Relaxed structures from a DFT study of Ca on B's site in BN (F-43m)

They can include metastable forms and reference structures, such as a clean host or a free molecule. Learned potentials proposed many of the starting structures, and made any amorphous part.

A periodic cell (B63CaN64, charge +3), relaxed in HSE06 with forces of up to 0.11 eV/Å left:
128
Lattice="-7.2194 0 7.2194 0 7.2194 7.2194 -7.2194 7.2194 0" pbc="T T T"
B -3.608 3.602 0.015
Ca -7.182 7.16 0.187
B -1.815 3.614 1.803
B -3.608 5.407 1.804
N -2.711 2.705 2.694
N -4.52 4.513 2.693
N -6.34 6.333 2.675
N -8.115 8.107 2.678
B -3.622 0.027 3.611
B -1.819 1.813 3.601
B -7.205 3.594 3.617
B -3.616 3.608 3.598
B -0.031 3.614 3.609
B -9.037 5.4 3.638
B -5.413 5.405 3.602
B -1.814 5.409 3.596
B -7.226 7.219 3.613
B -3.602 7.195 3.615
B -5.408 9.029 3.635
N -4.516 2.708 4.499
N -6.319 4.514 4.5
N -2.714 4.509 4.499
N -8.127 6.315 4.503
N -4.521 6.312 4.499
N -9.928 8.124 4.499
N -6.322 8.12 4.503
N -8.13 9.922 4.5
B -3.607 1.813 5.394
B -9.024 3.615 5.416
B -5.413 3.615 5.396
B -1.819 3.602 5.394
B -10.813 5.409 5.411
B -7.22 5.415 5.413
B -3.623 5.405 5.395
B -9.025 7.221 5.412
B -5.423 7.214 5.412
B -7.228 9.019 5.412
B -3.623 9.017 5.415
B -5.416 10.808 5.412
N -6.315 2.712 6.313
N -8.123 4.511 6.311
N -4.517 4.509 6.304
N -9.929 6.317 6.309
N -6.321 6.314 6.309
N -2.72 6.308 6.312
N -11.73 8.126 6.31
N -8.127 8.12 6.308
N -4.519 8.117 6.311
N -9.932 9.926 6.304
N -6.324 9.924 6.309
N -8.131 11.73 6.313
B -5.362 1.865 7.191
B -7.218 3.622 7.213
B -3.617 3.606 7.172
B -9.023 5.416 7.218
B -5.424 5.416 7.213
B -1.881 5.355 7.196
B -10.816 7.224 7.211
B -7.224 7.217 7.215
B -3.631 7.211 7.213
B -9.024 9.018 7.212
B -5.424 9.017 7.218
B -7.231 10.814 7.212
N -8.112 2.706 8.111
N -9.931 4.511 8.116
N -6.317 4.512 8.118
N -11.74 6.332 8.105
N -8.125 6.315 8.115
N -4.52 6.309 8.119
N -9.928 8.124 8.117
N -6.323 8.119 8.115
N -2.716 8.106 8.113
N -8.131 9.923 8.117
N -4.519 9.925 8.115
N -6.341 11.738 8.104
N -11.686 9.973 8.154
N -9.982 11.679 8.153
N -13.243 8.425 8.353
N -8.448 13.241 8.363
B -5.414 3.639 9.031
B -7.226 5.417 9.017
B -3.65 5.405 9.031
B -9.022 7.215 9.018
B -5.425 7.219 9.017
B -10.8 9.026 9.033
B -7.222 9.017 9.018
B -3.623 9.029 9.022
B -9.034 10.792 9.034
B -5.414 10.821 9.024
B -7.209 1.878 9.062
B -12.561 7.242 9.069
B -1.888 7.207 9.064
B -7.255 12.553 9.077
N -8.128 4.51 9.918
N -9.932 6.314 9.918
N -6.32 6.313 9.921
N -8.126 8.119 9.921
N -4.517 8.121 9.918
N -9.926 9.92 9.936
N -6.321 9.926 9.917
N -11.738 11.729 9.934
N -11.688 8.143 9.966
N -13.516 9.969 9.965
N -8.147 11.682 9.968
N -9.979 13.505 9.967
B -5.42 5.413 10.81
B -7.223 7.217 10.812
B -9.023 9.016 10.821
B -5.416 9.028 10.815
B -10.832 10.823 10.835
N -8.124 6.314 11.719
N -9.954 8.126 11.706
N -6.321 8.118 11.718
N -11.73 9.924 11.735
N -8.13 9.949 11.706
N -13.526 11.696 11.697
N -9.931 11.722 11.736
N -11.7 13.517 11.695
B -7.225 5.381 12.578
B -9.053 7.22 12.597
B -5.385 7.225 12.58
B -7.231 9.045 12.596
N -8.295 8.288 13.346
N -13.324 13.331 13.289
N -9.953 9.947 13.527
N -11.702 11.697 13.52
B -9.056 9.047 14.417
B -12.591 12.59 14.412

A periodic cell (B63CaN64, charge +3), relaxed in HSE06 with forces of up to 0.22 eV/Å left:
128
Lattice="-7.2194 0 7.2194 0 7.2194 7.2194 -7.2194 7.2194 0" pbc="T T T"
B -3.613 3.606 0.019
B -5.356 5.351 0.005
Ca -7.216 7.206 0.055
B -3.623 1.812 1.811
B -5.409 3.599 1.811
B -1.818 3.615 1.811
B -3.605 5.402 1.811
B -5.348 7.213 1.865
N -2.712 2.705 2.702
N -4.515 4.508 2.703
N -6.328 6.321 2.693
N -8.12 8.112 2.694
B -3.616 0.019 3.608
B -5.409 1.812 3.596
B -1.818 1.811 3.613
B -7.203 3.603 3.609
B -3.613 3.606 3.608
B -0.024 3.609 3.608
B -9.032 5.407 3.633
B -5.41 5.402 3.613
B -1.818 5.401 3.596
B -7.224 7.217 3.619
B -3.61 7.194 3.609
B -5.415 9.025 3.633
N -4.515 2.705 4.505
N -6.317 4.51 4.505
N -2.712 4.508 4.505
N -8.126 6.314 4.507
N -4.518 6.31 4.505
N -9.93 8.122 4.505
N -6.321 8.119 4.507
N -8.129 9.923 4.505
B -0.014 5.354 5.349
B -5.36 0.011 5.35
B -3.603 1.812 5.401
B -9.03 3.627 5.409
B -5.409 3.616 5.401
B -1.818 3.597 5.401
B -10.81 5.41 5.41
B -7.22 5.416 5.415
B -3.624 5.401 5.401
B -9.024 7.22 5.415
B -5.423 7.213 5.415
B -1.866 7.202 5.352
B -7.227 9.017 5.415
B -3.634 9.023 5.41
B -5.417 10.803 5.409
N -6.321 2.704 6.315
N -8.126 4.51 6.311
N -4.517 4.51 6.308
N -9.929 6.314 6.312
N -6.321 6.314 6.311
N -2.713 6.314 6.314
N -11.735 8.118 6.314
N -8.126 8.119 6.311
N -4.518 8.119 6.311
N -9.93 9.923 6.308
N -6.322 9.922 6.312
N -8.125 11.73 6.315
B -5.354 1.867 7.207
B -7.223 3.624 7.215
B -3.614 3.607 7.194
B -1.876 5.347 7.208
B -9.023 5.416 7.219
B -5.424 5.416 7.213
B -10.816 7.218 7.215
B -7.223 7.216 7.216
B -3.632 7.216 7.215
B -9.024 9.017 7.212
B -5.423 9.017 7.219
B -1.869 9.08 7.226
B -7.225 10.81 7.215
N -8.12 2.703 8.113
N -9.93 4.51 8.121
N -6.321 4.51 8.117
N -11.736 6.32 8.113
N -8.126 6.314 8.117
N -4.518 6.313 8.117
N -9.928 8.119 8.117
N -6.321 8.119 8.117
N -2.711 8.113 8.114
N -8.126 9.922 8.117
N -4.517 9.924 8.121
N -11.7 9.959 8.132
N -9.967 11.692 8.132
N -6.328 11.731 8.112
N -13.275 8.382 8.362
N -8.394 13.271 8.364
B -5.414 3.633 9.026
B -7.226 5.417 9.016
B -3.642 5.406 9.026
B -9.023 7.214 9.017
B -5.424 7.219 9.016
B -10.805 9.025 9.026
B -7.221 9.017 9.017
B -9.032 10.799 9.026
B -7.225 1.871 9.082
B -1.879 7.22 9.083
B -7.223 12.561 9.085
N -8.129 4.51 9.919
N -9.93 6.31 9.92
N -6.321 6.314 9.921
N -8.126 8.119 9.921
N -4.517 8.122 9.92
N -9.929 9.923 9.925
N -6.317 9.923 9.919
N -11.736 11.728 9.926
N -11.698 8.13 9.957
N -13.529 9.959 9.956
N -8.137 11.692 9.957
N -9.968 13.52 9.957
B -5.416 5.408 10.804
B -7.224 7.217 10.809
B -9.03 9.024 10.807
B -10.832 10.825 10.83
N -8.124 6.315 11.725
N -9.958 8.128 11.699
N -6.322 8.117 11.725
N -11.735 9.923 11.73
N -8.133 9.952 11.699
N -13.531 11.699 11.697
N -9.93 11.728 11.73
N -11.706 13.523 11.698
B -7.212 9.078 12.57
N -8.362 8.351 13.291
N -13.3 13.298 13.285
N -9.96 9.952 13.524
N -11.705 11.698 13.523

A periodic cell (B63CaN64, charge +1), relaxed in HSE06 with forces of up to 0.12 eV/Å left:
128
Lattice="-7.2194 0 7.2194 0 7.2194 7.2194 -7.2194 7.2194 0" pbc="T T T"
Ca -7.22 7.218 0.408
N -2.705 2.703 2.688
N -4.515 4.514 2.689
N -6.337 6.336 2.663
N -8.103 8.102 2.663
B -1.811 1.809 3.594
B -3.61 3.609 3.595
B -5.41 5.409 3.594
B -7.22 7.219 3.604
N -4.51 2.708 4.493
N -6.316 4.518 4.495
N -2.71 4.509 4.494
N -8.122 6.316 4.5
N -4.52 6.315 4.495
N -9.921 8.122 4.495
N -6.317 8.121 4.501
N -8.123 9.919 4.494
B -3.603 1.808 5.39
B -9.024 3.608 5.415
B -5.411 3.616 5.39
B -1.809 3.602 5.39
B -10.829 5.414 5.415
B -7.217 5.415 5.409
B -3.617 5.41 5.39
B -9.024 7.221 5.409
B -5.417 7.215 5.41
B -7.223 9.022 5.409
B -3.61 9.023 5.415
B -5.415 10.828 5.415
N -6.304 2.723 6.302
N -8.117 4.514 6.31
N -4.514 4.513 6.3
N -9.924 6.321 6.31
N -6.317 6.315 6.308
N -2.725 6.303 6.302
N -11.715 8.134 6.302
N -8.123 8.121 6.308
N -4.515 8.116 6.309
N -9.926 9.925 6.3
N -6.322 9.923 6.31
N -8.136 11.714 6.303
B -5.338 1.881 7.161
B -7.208 3.62 7.209
B -3.61 3.609 7.172
B -1.883 5.337 7.162
B -9.021 5.417 7.215
B -5.417 5.416 7.213
B -10.817 7.23 7.209
B -7.22 7.219 7.216
B -3.622 7.207 7.209
B -9.022 9.021 7.213
B -5.418 9.019 7.215
B -7.232 10.816 7.208
N -8.102 2.711 8.109
N -9.925 4.514 8.113
N -6.31 4.516 8.119
N -11.727 6.337 8.108
N -8.12 6.317 8.115
N -4.517 6.309 8.12
N -9.922 8.128 8.12
N -6.319 8.119 8.116
N -2.712 8.1 8.109
N -8.13 9.921 8.12
N -4.515 9.923 8.113
N -6.339 11.726 8.108
N -11.677 9.981 8.152
N -9.983 11.675 8.151
N -13.198 8.458 8.311
N -8.461 13.198 8.312
B -9.024 3.617 9.017
B -5.405 3.648 9.042
B -10.823 5.415 9.017
B -7.22 5.42 9.023
B -3.65 5.404 9.043
B -9.018 7.219 9.023
B -5.422 7.218 9.023
B -10.791 9.033 9.043
B -7.22 9.016 9.023
B -3.618 9.022 9.017
B -9.035 10.789 9.043
B -5.416 10.821 9.017
B -7.176 1.914 9.066
B -1.916 7.175 9.066
B -12.525 7.261 9.065
B -7.263 12.523 9.065
N -8.121 4.513 9.919
N -9.925 6.317 9.918
N -6.317 6.316 9.923
N -8.123 8.121 9.924
N -4.514 8.12 9.919
N -9.921 9.919 9.942
N -6.319 9.924 9.919
N -11.738 11.736 9.942
N -11.683 8.139 9.968
N -13.519 9.975 9.968
N -8.14 11.681 9.968
N -9.977 13.517 9.968
B -7.222 3.629 10.842
B -9.02 5.419 10.823
B -5.42 5.419 10.836
B -10.81 7.215 10.841
B -7.22 7.219 10.828
B -3.63 7.221 10.842
B -9.02 9.018 10.838
B -5.42 9.018 10.822
B -10.829 10.828 10.844
B -7.217 10.809 10.841
B -12.619 9.039 10.857
B -9.04 12.617 10.857
N -8.121 6.317 11.72
N -9.945 8.115 11.714
N -6.319 8.12 11.72
N -11.73 9.928 11.74
N -8.116 9.942 11.715
N -13.541 11.714 11.715
N -9.929 11.728 11.741
N -11.715 13.54 11.715
B -9.026 7.245 12.61
B -7.247 9.024 12.611
B -14.413 12.632 12.611
B -12.632 14.412 12.61
N -8.24 8.236 13.398
N -13.418 13.418 13.397
N -9.946 9.945 13.539
N -11.713 11.712 13.538
B -9.04 9.038 14.383
B -10.83 10.829 14.431
B -12.619 12.618 14.384

A periodic cell (B63CaN64, charge +1), relaxed in HSE06 with forces of up to 0.11 eV/Å left:
128
Lattice="-7.2194 0 7.2194 0 7.2194 7.2194 -7.2194 7.2194 0" pbc="T T T"
Ca -7.221 7.219 0.27
N -2.707 2.705 2.695
N -4.514 4.512 2.695
N -6.33 6.329 2.679
N -8.11 8.108 2.679
B -1.813 1.811 3.604
B -3.61 3.609 3.602
B -9.036 5.402 3.637
B -5.408 5.406 3.604
B -7.22 7.218 3.612
B -3.595 7.213 3.617
B -5.403 9.035 3.638
N -4.511 2.708 4.5
N -6.316 4.515 4.5
N -2.709 4.51 4.5
N -8.123 6.315 4.505
N -4.516 6.314 4.5
N -9.923 8.123 4.5
N -6.317 8.121 4.505
N -8.124 9.922 4.5
B -3.606 1.807 5.399
B -9.025 3.612 5.412
B -5.412 3.613 5.399
B -1.809 3.605 5.399
B -10.826 5.413 5.412
B -7.217 5.413 5.413
B -3.615 5.41 5.399
B -9.025 7.222 5.413
B -5.415 7.216 5.413
B -7.223 9.023 5.413
B -3.614 9.024 5.412
B -5.414 10.824 5.412
N -6.311 2.713 6.312
N -8.119 4.513 6.312
N -4.514 4.512 6.304
N -9.925 6.32 6.312
N -6.317 6.316 6.31
N -2.715 6.309 6.311
N -11.725 8.128 6.311
N -8.122 8.121 6.31
N -4.514 8.117 6.312
N -9.926 9.925 6.304
N -6.321 9.924 6.312
N -8.129 11.724 6.312
B -5.338 1.881 7.192
B -7.212 3.618 7.213
B -3.61 3.609 7.194
B -1.883 5.337 7.192
B -9.022 5.416 7.217
B -5.417 5.415 7.213
B -10.82 7.227 7.213
B -7.22 7.218 7.216
B -3.619 7.21 7.213
B -9.023 9.022 7.212
B -5.418 9.021 7.217
B -7.228 10.819 7.213
N -8.108 2.707 8.111
N -9.926 4.512 8.115
N -6.313 4.516 8.118
N -11.731 6.33 8.111
N -8.121 6.317 8.115
N -4.517 6.311 8.118
N -9.922 8.126 8.118
N -6.319 8.12 8.115
N -2.709 8.107 8.111
N -8.127 9.921 8.118
N -4.514 9.925 8.115
N -11.686 9.972 8.134
N -9.973 11.685 8.134
N -6.332 11.73 8.111
N -13.223 8.434 8.367
N -8.436 13.223 8.367
B -9.027 3.615 9.02
B -5.404 3.641 9.033
B -10.823 5.412 9.02
B -7.22 5.419 9.021
B -3.643 5.403 9.033
B -9.02 7.218 9.021
B -5.42 7.219 9.021
B -10.797 9.034 9.033
B -7.22 9.018 9.021
B -3.617 9.025 9.02
B -9.035 10.796 9.033
B -5.413 10.822 9.019
B -7.204 1.896 9.08
B -12.542 7.234 9.08
B -1.897 7.203 9.08
B -7.236 12.541 9.08
N -8.123 4.512 9.918
N -9.926 6.315 9.918
N -6.317 6.316 9.92
N -8.122 8.121 9.92
N -4.514 8.122 9.918
N -9.924 9.922 9.934
N -6.316 9.925 9.918
N -11.735 11.734 9.934
N -11.69 8.134 9.963
N -13.523 9.968 9.963
N -8.136 11.688 9.963
N -9.97 13.522 9.963
B -7.225 3.624 10.836
B -9.022 5.417 10.823
B -5.418 5.416 10.827
B -7.22 7.218 10.824
B -3.626 7.224 10.836
B -9.022 9.02 10.827
B -5.418 9.02 10.823
B -10.829 10.828 10.836
B -7.215 10.812 10.836
N -8.122 6.317 11.718
N -9.952 8.118 11.704
N -6.318 8.12 11.718
N -11.73 9.928 11.735
N -8.12 9.95 11.704
N -13.539 11.706 11.704
N -9.929 11.728 11.735
N -11.707 13.538 11.704
B -9.039 7.246 12.599
B -7.248 9.036 12.599
B -14.412 12.62 12.599
B -12.62 14.41 12.598
N -8.269 8.266 13.364
N -13.39 13.389 13.363
N -9.951 9.95 13.534
N -11.708 11.707 13.533
B -9.05 9.048 14.382
B -10.83 10.828 14.431
B -12.609 12.608 14.382

A periodic cell (B63CaN64, charge +2, net moment 1 μB), relaxed in HSE06 with forces of up to 0.21 eV/Å left:
128
Lattice="-7.2194 0 7.2194 0 7.2194 7.2194 -7.2194 7.2194 0" pbc="T T T"
B -3.6 3.599 0.007
Ca -7.119 7.105 0.137
B -5.409 3.602 1.812
B -1.811 3.615 1.804
B -3.602 5.407 1.812
N -2.711 2.71 2.702
N -4.516 4.516 2.701
N -6.33 6.328 2.691
N -8.118 8.116 2.692
B -3.616 0.021 3.607
B -5.415 1.813 3.602
B -1.817 1.816 3.608
B -7.214 3.598 3.62
B -3.613 3.612 3.606
B -0.021 3.613 3.606
B -9.035 5.405 3.635
B -5.409 5.407 3.615
B -1.813 5.414 3.602
B -7.224 7.222 3.619
B -3.6 7.212 3.62
B -5.408 9.032 3.634
N -4.514 2.711 4.505
N -6.318 4.515 4.505
N -2.712 4.514 4.505
N -8.125 6.319 4.508
N -4.516 6.317 4.505
N -9.928 8.128 4.506
N -6.32 8.123 4.508
N -8.129 9.927 4.507
B -3.606 1.819 5.4
B -9.024 3.612 5.415
B -5.415 3.618 5.405
B -1.818 3.607 5.4
B -10.808 5.409 5.408
B -7.219 5.416 5.416
B -3.619 5.413 5.405
B -9.024 7.224 5.414
B -5.417 7.217 5.416
B -7.225 9.022 5.414
B -3.614 9.023 5.414
B -5.41 10.807 5.407
N -6.316 2.713 6.316
N -8.122 4.514 6.314
N -4.516 4.514 6.308
N -9.927 6.319 6.312
N -6.32 6.319 6.313
N -2.714 6.315 6.316
N -11.735 8.124 6.315
N -8.124 8.123 6.312
N -4.516 8.121 6.314
N -9.928 9.928 6.308
N -6.321 9.927 6.312
N -8.124 11.737 6.317
B -5.356 1.884 7.203
B -7.218 3.619 7.217
B -3.615 3.612 7.196
B -9.022 5.416 7.22
B -5.419 5.418 7.214
B -1.888 5.354 7.206
B -10.817 7.225 7.214
B -7.221 7.219 7.218
B -3.621 7.217 7.218
B -9.024 9.023 7.213
B -5.417 9.02 7.22
B -7.226 10.817 7.214
N -8.117 2.711 8.117
N -9.929 4.515 8.12
N -6.317 4.517 8.12
N -11.738 6.329 8.11
N -8.124 6.319 8.117
N -4.519 6.315 8.12
N -9.926 8.124 8.116
N -6.32 8.123 8.117
N -2.713 8.115 8.117
N -8.125 9.925 8.117
N -4.516 9.928 8.12
N -11.695 9.965 8.132
N -9.969 11.692 8.133
N -6.331 11.74 8.11
N -13.27 8.409 8.365
N -8.418 13.267 8.374
B -5.411 3.637 9.028
B -7.224 5.418 9.02
B -3.64 5.408 9.029
B -9.022 7.218 9.022
B -5.42 7.223 9.02
B -10.803 9.032 9.031
B -7.219 9.021 9.022
B -3.616 9.03 9.023
B -9.034 10.801 9.032
B -7.226 1.882 9.075
B -12.561 7.234 9.091
B -1.886 7.226 9.078
B -7.237 12.559 9.095
N -8.128 4.514 9.921
N -9.929 6.317 9.921
N -6.318 6.317 9.92
N -8.122 8.121 9.921
N -4.516 8.127 9.921
N -9.925 9.922 9.93
N -6.318 9.929 9.921
N -11.736 11.733 9.927
N -11.696 8.135 9.959
N -13.527 9.963 9.959
N -8.137 11.693 9.96
N -9.968 13.524 9.961
B -5.414 5.412 10.807
B -7.22 7.22 10.819
B -9.024 9.022 10.827
B -10.829 10.826 10.831
N -8.121 6.318 11.723
N -9.951 8.121 11.706
N -6.318 8.121 11.722
N -11.731 9.925 11.734
N -8.122 9.949 11.707
N -13.532 11.7 11.696
N -9.928 11.728 11.734
N -11.702 13.53 11.697
B -7.234 5.365 12.561
B -5.365 7.237 12.562
B -9.051 7.252 12.607
B -7.252 9.05 12.607
N -13.289 13.294 13.259
N -8.261 8.26 13.388
N -9.951 9.948 13.536
N -11.701 11.7 13.525
B -9.048 9.047 14.402
B -12.568 12.569 14.428

A periodic cell (B63CaN64, charge +2, net moment 3 μB), relaxed in DD-RSH-CAM with forces of up to 0.24 eV/Å left:
128
Lattice="-7.2194 0 7.2194 0 7.2194 7.2194 -7.2194 7.2194 0" pbc="T T T"
B -1.868 1.867 0.008
B -3.61 3.609 0.018
B -5.352 5.351 0.008
B -3.616 1.81 1.812
B -5.409 3.603 1.812
B -1.811 3.615 1.812
B -3.604 5.408 1.813
N -2.707 2.705 2.705
N -4.513 4.512 2.705
N -6.325 6.324 2.699
N -8.115 8.113 2.699
B -3.607 0.012 3.609
B -5.406 1.813 3.602
B -1.808 1.807 3.611
B -7.207 3.612 3.609
B -3.61 3.609 3.608
B -0.014 3.605 3.609
B -9.03 5.408 3.63
B -5.412 5.411 3.611
B -1.815 5.404 3.602
B -7.22 7.219 3.618
B -3.613 7.205 3.61
B -5.41 9.028 3.629
N -4.511 2.708 4.509
N -6.314 4.514 4.509
N -2.709 4.51 4.509
N -8.123 6.315 4.511
N -4.515 6.313 4.51
N -9.924 8.124 4.51
N -6.317 8.122 4.511
N -8.125 9.923 4.51
B -5.35 0.005 5.355
B -3.601 1.811 5.407
B -7.214 1.869 5.355
B -9.029 3.631 5.412
B -5.409 3.618 5.407
B -1.812 3.6 5.407
B -0.006 5.349 5.355
B -10.807 5.409 5.412
B -7.218 5.418 5.417
B -3.619 5.407 5.407
B -9.02 7.221 5.417
B -5.42 7.216 5.417
B -1.87 7.212 5.355
B -7.222 9.019 5.417
B -3.633 9.028 5.412
B -5.41 10.806 5.412
N -6.319 2.708 6.319
N -8.123 4.513 6.315
N -4.514 4.512 6.31
N -9.925 6.315 6.315
N -6.318 6.316 6.315
N -2.71 6.318 6.319
N -11.73 8.119 6.319
N -8.122 8.121 6.315
N -4.515 8.122 6.315
N -9.926 9.925 6.311
N -6.316 9.924 6.315
N -8.121 11.729 6.319
B -7.219 3.621 7.22
B -3.61 3.609 7.208
B -9.021 5.418 7.223
B -5.418 5.416 7.217
B -10.817 7.219 7.22
B -7.22 7.218 7.219
B -3.623 7.218 7.22
Ca -0.001 7.218 7.219
B -9.022 9.021 7.217
B -5.419 9.019 7.223
B -12.577 9.081 7.236
B -7.221 10.815 7.219
B -9.083 12.575 7.235
N -8.117 2.705 8.116
N -9.927 4.512 8.124
N -6.317 4.513 8.121
N -11.733 6.321 8.116
N -8.122 6.317 8.121
N -4.514 6.315 8.121
N -9.926 8.122 8.121
N -6.318 8.12 8.121
N -2.707 8.116 8.116
N -8.123 9.924 8.121
N -4.513 9.925 8.123
N -11.694 9.964 8.128
N -9.965 11.693 8.129
N -6.323 11.731 8.116
N -13.297 8.36 8.339
N -8.364 13.294 8.341
B -5.409 3.628 9.03
B -7.223 5.415 9.022
B -3.63 5.408 9.031
B -9.023 7.216 9.021
B -5.417 7.221 9.022
B -10.811 9.029 9.031
B -7.217 9.021 9.022
B -9.03 10.809 9.031
B -12.579 7.239 9.076
B -14.418 9.078 9.076
B -7.24 12.578 9.076
B -9.08 14.417 9.077
N -8.125 4.511 9.926
N -9.927 6.313 9.925
N -6.317 6.316 9.925
N -8.122 8.121 9.925
N -4.513 8.124 9.925
N -9.925 9.924 9.928
N -6.314 9.926 9.925
N -11.734 11.732 9.928
N -11.696 8.127 9.962
N -13.53 9.961 9.961
N -8.129 11.695 9.961
N -9.963 13.528 9.961
B -5.411 5.409 10.81
B -7.22 7.218 10.818
B -9.029 9.027 10.81
B -10.83 10.828 10.83
N -8.119 6.319 11.734
N -9.958 8.128 11.701
N -6.32 8.118 11.734
N -11.732 9.926 11.733
N -8.13 9.957 11.7
N -13.529 11.699 11.7
N -9.928 11.73 11.733
N -11.701 13.528 11.7
N -8.367 8.365 13.287
N -13.292 13.291 13.287
N -9.959 9.957 13.529
N -11.7 11.699 13.529

A periodic cell (B63CaN64, charge +1, net moment 2 μB), relaxed in DD-RSH-CAM:
128
Lattice="-7.2194 0 7.2194 0 7.2194 7.2194 -7.2194 7.2194 0" pbc="T T T"
Ca -7.223 7.222 0.191
N -2.707 2.706 2.699
N -4.513 4.511 2.699
N -6.325 6.324 2.693
N -8.114 8.113 2.693
B -1.815 1.814 3.613
B -3.61 3.609 3.606
B -0.006 3.62 3.615
B -9.035 5.403 3.636
B -5.405 5.404 3.612
B -7.22 7.218 3.619
B -3.599 7.213 3.614
B -5.404 9.034 3.636
N -4.513 2.706 4.505
N -6.314 4.511 4.506
N -2.708 4.511 4.505
N -8.123 6.315 4.509
N -4.513 6.313 4.506
N -9.927 8.124 4.506
N -6.316 8.122 4.509
N -8.125 9.925 4.505
B -3.608 1.807 5.406
B -5.411 3.61 5.406
B -1.809 3.607 5.406
B -7.216 5.413 5.415
B -3.612 5.41 5.406
B -9.026 7.222 5.415
B -5.414 7.215 5.415
B -7.223 9.024 5.415
B -3.616 9.025 5.409
B -5.413 10.822 5.409
N -6.316 2.706 6.315
N -8.12 4.511 6.312
N -4.512 4.51 6.308
N -9.926 6.318 6.312
N -6.317 6.315 6.312
N -2.708 6.314 6.315
N -11.732 8.123 6.315
N -8.123 8.121 6.312
N -4.513 8.119 6.312
N -9.928 9.926 6.308
N -6.32 9.925 6.312
N -8.124 11.731 6.315
B -5.342 1.876 7.204
B -7.213 3.615 7.214
B -3.61 3.609 7.205
B -1.878 5.341 7.204
B -9.023 5.415 7.218
B -5.416 5.414 7.214
B -10.822 7.225 7.214
B -7.22 7.218 7.218
B -3.617 7.212 7.214
B -9.024 9.022 7.214
B -5.417 9.021 7.218
B -7.226 10.821 7.214
N -8.111 2.705 8.111
N -9.926 4.512 8.117
N -6.314 4.514 8.118
N -11.732 6.327 8.112
N -8.121 6.317 8.116
N -4.516 6.313 8.118
N -9.924 8.124 8.118
N -6.318 8.12 8.116
N -2.707 8.109 8.111
N -8.125 9.922 8.118
N -4.514 9.924 8.117
N -11.693 9.964 8.127
N -9.966 11.692 8.127
N -6.329 11.731 8.112
N -13.246 8.41 8.386
N -8.412 13.245 8.385
B -9.027 3.615 9.021
B -5.407 3.637 9.03
B -10.823 5.411 9.021
B -7.221 5.417 9.021
B -3.639 5.405 9.03
B -9.021 7.218 9.021
B -5.419 7.219 9.021
B -10.801 9.032 9.03
B -7.219 9.019 9.021
B -3.617 9.026 9.021
B -9.033 10.8 9.03
B -5.412 10.822 9.021
B -7.214 1.887 9.086
B -12.551 7.223 9.086
B -1.889 7.213 9.086
B -7.225 12.55 9.085
N -8.123 4.511 9.92
N -9.926 6.314 9.92
N -6.317 6.316 9.919
N -8.123 8.121 9.919
N -4.513 8.122 9.92
N -9.925 9.924 9.927
N -6.316 9.925 9.92
N -11.734 11.732 9.927
N -11.695 8.132 9.959
N -13.526 9.963 9.959
N -8.133 11.693 9.959
N -9.965 13.525 9.959
B -9.021 5.417 10.824
B -5.415 5.414 10.821
B -7.22 7.218 10.823
B -3.622 7.224 10.834
B -9.025 9.023 10.821
B -5.418 9.02 10.824
B -10.83 10.828 10.832
B -7.214 10.817 10.833
N -8.12 6.318 11.719
N -9.958 8.12 11.696
N -6.32 8.118 11.719
N -11.73 9.927 11.733
N -8.121 9.956 11.696
N -13.538 11.701 11.697
N -9.929 11.729 11.733
N -11.702 13.536 11.697
B -9.047 7.253 12.589
B -7.254 9.044 12.589
B -9.027 10.834 12.628
B -14.405 12.612 12.59
B -10.824 12.631 12.628
B -12.613 14.404 12.59
N -8.287 8.285 13.344
N -13.373 13.373 13.346
N -9.955 9.954 13.532
N -11.705 11.704 13.532
B -9.056 9.054 14.38
B -10.83 10.829 14.432
B -12.604 12.603 14.381
